DFT results

With r2SCAN, we obtain for a neutral Al-on-Ag antisite (site 4 of 4) in Ag2Al (Cm) (36-atom cell) an avg. 1NN radial relaxation around the defect (+ outward, − inward) of -0.014 Å and a maximum change in position of a host atom of 0.079 Å.

With r2SCAN+SOC, we obtain for Mg2Sc3Pd4 (10-10) (#164) (slab thickness = 7.9 Å) a density of states within about 0.2 eV of the Fermi energy of 0.732 states/eV per atom.

Experimentally, SnS (orthorhombic (GeS-type, Pnma)) has an electron affinity of 3.78 eV ((100) face, photoemission plus optical absorption). Calculations on the (100) facet of stannous sulfide (SnS) (#87) (slab thickness = 11.1 Å) with HISS yield an EA of 3.72 eV.

With SCAN, we obtain for Fe6NiPt (#123) a density of states within about 0.4 eV of the Fermi energy of 0.707 states/eV per atom, a spin polarisation near the Fermi level of -62.39 % and a maximum spin magnetic moment on a single atom of 3.021 μB.

Calculations on a neutral Ta vacancy in Ta2WGe3Si3 (C2) (27-atom cell) with BEEF-vdW yield a density of states within about 0.4 eV of the Fermi energy of 0.306 states/eV per atom.

Calculations on Zn3SnSi2O9 (#5) with SevenNet-0+D3(BJ) (machine-learned potential) yield a maximum zone-centre vibrational frequency of the computational cell of 968.0 1/cm and a ΔE_mix vs. Amm2 ZnSiO3 and Amm2 ZnSnO3 of -5.646 meV atom⁻¹.

Calculations on the (110) facet of zinc metatitanate (ZnTiO3) (#2) (slab thickness = 11.7 Å) with HSE06 yield a surface energy γ of 0.98 J/m^2.

With HSE06, we obtain for W5RuIr4 (110) (#123) (slab thickness = 7.8 Å) a calculated energy band gap of 0.00 eV.

Calculations on K substituting for Na in NaVO2F2 (P21) (1 in 4) with PBEsol (remark: doubtful: the cell isn't fully relaxed) yield an energy of substitution of -0.06 eV.

Calculations on SrZnIn2Sn (100) (#107) (slab thickness = 7.1 Å) with r2SCAN+D3(BJ) yield a workfunction of 3.84 eV.

Calculations on a Sb atom occupying a S lattice site (site 3 of 3) in a sheet of ordered PtS1.5Se0.5 (on 1 of 18 sublattice sites) with HSE06 yield a calculated widest DOS gap near the Fermi level EF of 1.902 eV and a calculated highest occupied to lowest unoccupied eigenvalue gap of 0.000 eV.

With r2SCAN, we obtain for the (100) facet of palladium(IV) fluoride (PdF4) (#43) (slab thickness = 13.8 Å) (remark: doubtful: it includes the strain energy of another functional's geometry) a surface energy γ of 1.08 J/m^2.

Calculations on a Sc atom occupying a Ti lattice site (site 1 of 3) in Ti5Ta3C4 (#160) (on 1 of 20 sublattice sites) with r2SCAN yield a density of states within about 0.4 eV of the Fermi energy of 0.578 states/eV per atom.

With HSE06, we obtain for MgCu2SiSe4 (#31) a calculated widest DOS gap near the Fermi level EF of 2.106 eV and a calculated highest occupied to lowest unoccupied eigenvalue gap of 2.106 eV.

With r2SCAN, we obtain for Lu2Au2In (100) (#127) (slab thickness = 3.9 Å) a surface energy γ of 1.28 J/m^2.

Calculations on Pt4Zn3Ga (100) (#139) (slab thickness = 10.0 Å) with HSE06 (remark: doubtful: it includes the strain energy of another functional's geometry) yield a surface energy γ of 1.65 J/m^2.

Calculations on Ti5Mn4Fe (#123) with r2SCAN (remark: doubtful) yield a volume per atom of 13.6 Å3/atom.

With PBEsol, we obtain for a neutral Sb vacancy defect (next to 3 Pt and 1 Sb) in RhPt3Sb8 (#148) (24-atom simulation cell) a density of states within about 0.4 eV of the Fermi energy of 0.421 states/eV per atom.

Calculations on In5PAs2Sb2 (#119) with PBEsol yield a volume per atom of 30.0 Å3/atom.

With HSE06, we obtain for CrAl5 (C2/c) a density of states within about 0.4 eV of the Fermi energy of 0.278 states/eV per atom.

With r2SCAN+SOC, we obtain for the (010) surface of Sc6Ir5Pt (Cmmm) (19.9 Å film) a workfunction of 4.06 eV.

Calculations on a neutral Pt vacancy defect (site 2 of 5) in RuPt14Pd (#123) (32-atom cell, μi = μi(pure element)) with r2SCAN+SOC (remark: doubtful: it includes the strain energy of another functional's geometry) yield an energy of formation of 1.02 eV.

Calculations on a (010) film of Pt2B (about 8 Å thick) with r2SCAN yield a workfunction of 5.01 eV.

With r2SCAN+rVV10, we obtain for a neutral Se vacancy (site 1 of 5) in In4Ga4S3Se5 (P3m1) (48-atom cell, from the pure elements) (remark: doubtful: it includes the strain energy of another functional's geometry) an energy of formation of 1.99 eV.